SrCuO2 (Cmcm), neutral O vacancy (6-fold site), 32-atom cell by GGA-PBEsol -> mean outward NN displacement Δr around the defect -0.085 Å, maximum host-atom displacement Δr$_{max}$ 0.180 Å
orthorhombic CGeSi$_{2}$ (Pmn2$_{1}$), B incorporated on the C sublattice, x_B = 12.5% by GGA-PBE -> cell length a 3.379 Å, unit-cell parameter b 6.346 Å, cell length c 5.694 Å, average bond length at the dopant site (4 nearest neighbors) 2.036 Å, change in cell volume per atom 1.588 %
rhombohedral ordered CdSe$_{0.5}$Te$_{0.5}$ (R3m) by r2SCAN meta-GGA -> calculated widest DOS gap near the Fermi level E$_{F}$ 0.593 eV, calculated energy gap between occupied and unoccupied states 0.593 eV
hexagonal close-packed platinum by PET-OMat-S (machine-learned potential) -> cell volume per atom 15.7 Å³ per atom [experimental value: Pt (Fm-3m): volume = 15.09 Å³/atom (diffraction)]
ZnN2O6 (Pa-3), Al substituting for Zn, 1 in 4 by GGA-PBEsol -> M$_{tot}$ per cell 0.998 Bohr magnetons, maximum local spin moment 0.071 Bohr magnetons
O1-CoO2 (P-3m1), sheet, 3 layers by DFT-LDA -> density of states N(E) averaged over approximately E$_{F}$ ± 0.2 eV 0.876 states/eV per atom, spin polarisation of the electronic states near the Fermi level -53.01 %, maximum local spin moment 0.675 Bohr magnetons
BaSn$_{2}$Zn$_{2}$, (100) film, t ≈ 7 Å, outermost Ba atoms replaced with Rb by WC -> work function 3.61 eV
tetragonal PbSc$_{2}$Zn (P4/mmm), (110) surface plane, 7.4 Å slab by DFT-LDA -> work function 4.19 eV
monoclinic As$_{5}$Ga$_{6}$P (Cm), (010) surface plane, 12.1 Å slab by DFT-LDA -> electron affinity χ 4.12 eV
rhombohedral Al$_{2}$Ga$_{2}$PtZn (R3m) by SevenNet-l3i5 (machine-learned potential) -> cell volume per atom 18.1 Å³ per atom
Mg (Fm-3m), neutral Mg interstitial, 27-atom cell by r2SCAN+D3(BJ) -> density of states N(E) averaged over approximately E$_{F}$ ± 0.4 eV 0.388 states/eV per atom
NbC (niobium(IV) carbide), (0001) film, ≈9-Å-thick layer by GGA-PBE -> cell length a 3.712 Å, avg. NN distance r$_{NN}$ 2.100 Å, distance between the outermost atomic planes 6.705 Å
Zn5S3Se2 (Cm), neutral S vacancy (site 1 of 3), 30-atom cell, from the pure elements by GGA-PBEsol -> defect formation energy 3.67 eV
rhombohedral ZnSiN$_{2}$ (zinc silicon nitride) (R3m), (11$\bar{2}$0) surface plane, 4.5 Å slab by PBE+D3(BJ) (remark: doubtful: it includes the strain energy of another functional's geometry) -> surface formation energy 1.74 J/m²
In2AlSb2As (Imm2), (100) surface, 6.6 Å film by HSE06 hybrid DFT -> electron affinity χ 4.41 eV
tetragonal Fe$_{2}$Ni$_{3}$Pt$_{3}$ (P4mm) by vdW-DF-cx -> density of states N(E) averaged over approximately E$_{F}$ ± 0.4 eV 1.026 states/eV per atom, spin polarisation of the electronic states near the Fermi level -49.36 %, maximum local spin moment 3.073 Bohr magnetons